Calculated properties

- CoPt8 in I4/mmm, at 10 GPa: mBEEF net magnetic moment 0.37 μB per atom
- Hg3MgNiRh in C2/m, at p = 4 GPa: r²SCAN volume 19.2 Å³ per atom
- Al3Cu2ScZnZr2 in Amm2: GGA-PBEsol (remark: without LO-TO splitting) highest zone-center phonon frequency 326 cm⁻¹
- InGaS3 in Cmc21, -1% uniaxial strain along [100]: r2SCAN+D3(BJ)-ATM calculated smallest direct gap 2.486 eV [experiment: unstrained InGaS3 (P61): band gap 2.73 eV (imaging spectroscopic ellipsometry)]
- CuHfPdRh in Pmmm: GGA-PBEsol density 12.88 g/cm³, mean distance to the nearest neighbour 2.664 Å, lattice constant a 3.634 Å, lattice constant b 3.898 Å, lattice constant c 4.109 Å, mean distance from the Hf site to its 12 nearest neighbours 2.746 Å
- TaNb3Ni2 in Amm2, -1.6% biaxial strain in the (100) plane: GGA-PBEsol volume 15.0 Å³ per atom
- ordered Cd0.8Hg0.2Se in I-4m2: PET-OMat-S (machine-learned potential) bulk modulus 44 GPa
- BiMgTl in F-43m: LDA calculated band gap 0.33 eV
- CuCN in P6mm: SevenNet-l3i5+D3(BJ) (machine-learned potential) volume 15.8 Å³ per atom
- wurtz-stannite Cu2MgS4Si, -2.4% biaxial strain parallel to (010): GGA-PBEsol lowest optical phonon at the zone centre (negative if imaginary) 53.33 cm⁻¹, mean electronic relative permittivity 6.960, long-wavelength refractive index (mean over directions) 2.638
- ordered CdS0.2Te0.8 in R3m, [1-100] axis strained uniaxially by -0.8%: HSE06 calculated smallest direct gap 1.112 eV, energy relative to the unstrained cell 0.282 meV/atom, uniaxial stress, positive in tension -0.338 GPa
- Cd3Ru2Ti6Zn in I4mm: AM05 (remark: doubtful: it includes the strain energy of another functional's geometry) energy of mixing from Ti3RuZn2 and Ti3RuCd2 in the P4/mmm structure 15.74 meV/atom
- AlGa2InP4 in P-42m, +0.5% biaxial strain parallel to (001): r²SCAN volume 21.7 Å³ per atom
- GeSc3Se2 in Immm: rSCAN density of states within about 0.2 eV of the Fermi level 0.327 states/eV per atom
- Pb4SeSnTe4 in C2/m: GFN1-xTB (tight binding) volume 28.1 Å³ per atom
- Ba2IrNZn in P4/mmm, [110] axis strained uniaxially by +2%: r²SCAN (remark: without LO-TO splitting) highest zone-center phonon frequency 792 cm⁻¹